Simulation summary

Compound; Symmetry; Case; Method; Remark; Result; measured
SSeTe2W2; P3m1, no. 156; -; LDA+SOC; -; calculated smallest direct gap 0.776 eV; -
Ag3AuCu2Sn2; Amm2, no. 38; -2.25% biaxial strain in the (001) plane, other dimensions held; rSCAN; doubtful; energy relative to the unstrained cell 12.65 meV/atom; -
C2SiW; Cm, no. 8; -2.4% biaxial strain in the (001) plane, other dimensions held; DFT-PBE; -; calculated band gap 0.00 eV; -
B31 NiSi; -; at 6 GPa; r2SCAN+rVV10; -; density of states within about 0.2 eV of the Fermi level 0.230 states/eV per atom; -
AlRe2Zn; P4/mmm, no. 123; -; DFT-PBE; -; calculated band gap 0.00 eV; -
MgO3Zn2; Cmc2_1, no. 36; +4.5% shear strain between [010] and [100]; RPBE; -; calculated smallest direct gap 1.722 eV; MgO3Zn2 (alloy, P63mc): band gap 3.99 eV (film, optical transmission)
Ge2SeTe; Cm, no. 8; +2% biaxial strain in the (010) plane; PBE0@PBE; -; calculated smallest direct gap 1.598 eV; -
Co2FePd; I4/mmm, no. 139; -2.4% biaxial strain in the (001) plane; DFT-r2SCAN; -; strain normal to the (001) plane 2.870 %; -
InBBi2; R3m; -; PET-MAD-S 1.6 (machine-learned potential); -; volume 27.6 Å³ per atom; -
Al2Ga2N5Sc; R3m, no. 160; -; DFT (LDA); doubtful; mean electron effective mass 0.25 electron masses; -
Ba2O9SrTi3; Amm2, no. 38; -; DFT-PBE; -; mean electron effective mass 0.64 electron masses; -
GeO8Si2Zr; C2, no. 5; -; DFT-r2SCAN; -; formation energy -2.80 eV per atom; -
SSb2Te2; R3m, no. 160; +1% biaxial strain in the (0001) plane; PBE+D3(BJ); -; "energy relative to the unstrained cell 1.372 meV/atom; mean in-plane stress, positive in tension 0.776 GPa"; -
Al2Cu9W; P-3m1, no. 164; at 2.5 GPa; LDA (VWN); -; calculated band gap 0.00 eV; -
AsNb4P3; C2, no. 5; -3% uniaxial strain along [010]; DFT-PBE; -; volume 16.1 Å³ per atom; -
Co8MoTaTi2; P3m1, no. 156; -; EAM (force field); -; "shear modulus (Hill average) 60.39 GPa; Young's modulus (Hill average) 161.9 GPa; elastic constant C11 266.2 GPa; elastic constant C12 127.5 GPa; elastic constant C13 118.2 GPa; elastic constant C33 267.0 GPa"; -
Ba2O6SnTi; P4/mmm, no. 123; started as Pmm2; DFT-r2SCAN; -; formation energy -2.93 eV per atom; -
19H-CSi; -; +4.5% uniaxial strain along [0001]; MACE-MPA-0 (machine-learned potential); -; volume 11.0 Å³ per atom; unstrained CSi (P3m1): volume 10.34 Å³/atom (diffraction)
CoFe4; Fmmm, no. 69; -; DFT-PBEsol; -; volume 11.0 Å³ per atom; -
Li2MnMo3O8; P6_3mc, no. 186; -; MACE-MPA-0 (machine-learned potential); doubtful: it relaxed to a cell whose proportions differ from the given one's by over 8%; volume 12.5 Å³ per atom; -
CdHgSTe; R3m; -3% biaxial strain in the (0001) plane; PET-OMAD-S (machine-learned potential); without LO-TO splitting; highest zone-center phonon frequency 262 cm⁻¹; -
NbRu2Ti; P4/mmm, no. 123; -; DFT-PBE; doubtful; Drude plasma energy (along c) 4.031 eV; -
Ni2LiAg3H4; C2; on the lattice of Pt2LiAg3H4; DFT-PBE; -; calculated band gap 0.00 eV; -
Si9Sn; I-4, no. 82; -; DFT-PBEsol; -; formation energy 0.04 eV per atom; -
HgZnS2; P3m1; -; LDA (VWN); doubtful: the gap is so narrow that the bands may be inverted; mean electron effective mass 0.05 electron masses; -
Zr2TiPtSi4; Pm; +2% biaxial strain in the (001) plane, other dimensions held; DFT-r2SCAN; -; "mean distance to the nearest neighbour 2.547 Å; shortest distance from Pt to its first shell of neighbours 2.430 Å; longest distance from Pt to its first shell of neighbours 2.679 Å"; -
HgS4Zn3; Pm, no. 6; +3% biaxial strain in the (010) plane; DFT-r2SCAN; -; lowest optical phonon at the zone centre (negative if imaginary) 33.21 cm⁻¹; -
Al5As4P; I-4, no. 82; -4.5% biaxial strain in the (001) plane, other dimensions held; PET-OMat-S+D3(BJ) (machine-learned potential); without LO-TO splitting; highest zone-center phonon frequency 476 cm⁻¹; -
S5Se3W4; P3m1, no. 156; -2% biaxial strain in the (0001) plane; DFT (LDA); -; mean electron effective mass 0.52 electron masses; -
rutile O2W; -; +3% biaxial strain in the (001) plane; DFT-PBEsol; -; density of states within about 0.2 eV of the Fermi level 0.226 states/eV per atom; -
Ag2F5Li3; Immm, no. 71; +1.6% biaxial strain in the (001) plane, other dimensions held; DFT-PBEsol; -; mean electron effective mass 0.88 electron masses; -
monoclinic HfO2; -; -; revPBE; doubtful: it includes the strain energy of another functional's geometry; formation energy -3.29 eV per atom; formation enthalpy -1117 kJ/mol (298 K)